First-principles data

- ordered Hf0.5Zr0.5SnSe4, 2D slab: LDA electron affinity (EA) 5.53 eV
- PdSi (P2_13): PET-MAD-S 1.6 (machine-learned potential) average volume per atom 14.2 Å3/atom [observed: PdSi (Pnma): volume 14.51 Å³/atom (diffraction)]
- SnZrBa2O6 (P4/mmm), pressurized to 8 GPa: PBEsol average volume per atom 13.8 Å3/atom
- BiScSr2O6 (P4/mmm): LDA (remark: doubtful: it includes the strain energy of another functional's geometry) formation energy -2.79 eV atom⁻¹
- SnTiCa2O6 (P4/mmm), fixed Pb2TiSnO6 cell: HSE06 computed smallest direct gap 3.842 eV
- PtTiSi2 (Pmn2_1): PBE (remark: doubtful: it includes the strain energy of another functional's geometry) formation energy -0.54 eV atom⁻¹
- AuScGe (P4_222): SCAN (remark: doubtful: it includes the strain energy of another functional's geometry) formation energy -0.50 eV atom⁻¹
- Zr2LaKO6 (P4/mmm): PBEsol arithmetic mean of the Voigt and Reuss shear moduli 86.53 GPa, Young's modulus E in the Hill approximation 221.4 GPa, stiffness matrix element C11 311.2 GPa, stiffness matrix element C12 69.27 GPa, stiffness matrix element C13 100.2 GPa
- ordered BaCd0.5Hg0.5Te2 (Pmn2_1): MACE-MPA-0 (machine-learned potential) formation energy -1.03 eV atom⁻¹
- ordered Ga0.5Al0.125In0.375P (R3m): MACE-MPA-0 (machine-learned potential) average volume per atom 23.1 Å3/atom
- MgGeO2 (P3m1): PBEsol formation energy -1.68 eV atom⁻¹
- ordered In0.5Ga0.5As (P-4m2), fixed InGaSb2 cell: PBE computed band gap 0.00 eV [observed: In0.5Ga0.5As (alloy): band gap 0.8 eV (polycrystal, 100 K, direct, n = 5e16 to 2.5e18 cm-3, photoconductivity)]
- Sc3AlO6 (R3): PBE compression modulus 181 GPa
- Mn2NAs (P-6m2): SevenNet-l3i5 (machine-learned potential) stiffness matrix element C44 35.55 GPa, Poisson's ratio (Hill) 0.446, polycrystalline longitudinal sound velocity 6.560 km/s, transverse wave speed cT in a polycrystalline solid 2.055 km/s, θD from elastic constants 312.1 K
- InF3 (R-3c), at 8 GPa: r2SCAN lattice parameter a 4.862 Å, c-axis length 14.63 Å, volumetric mass density 5.716 g cm⁻³, mean nearest-neighbour distance 2.058 Å, minimum first-shell distance around F 2.058 Å, longest F–X distance (X = first-shell neighbor) 2.058 Å [observed: InF3 (VF3 type, R-3c) at ambient pressure: a = 5.419, c = 14.43 Å; InF3 (hexagonal, R-3c) at ambient pressure: density 4.39 g/cm³ (298 K)]
- MnTiSr2O6 (P4/mmm): PBEsol (remark: not the ground state) average volume per atom 11.3 Å3/atom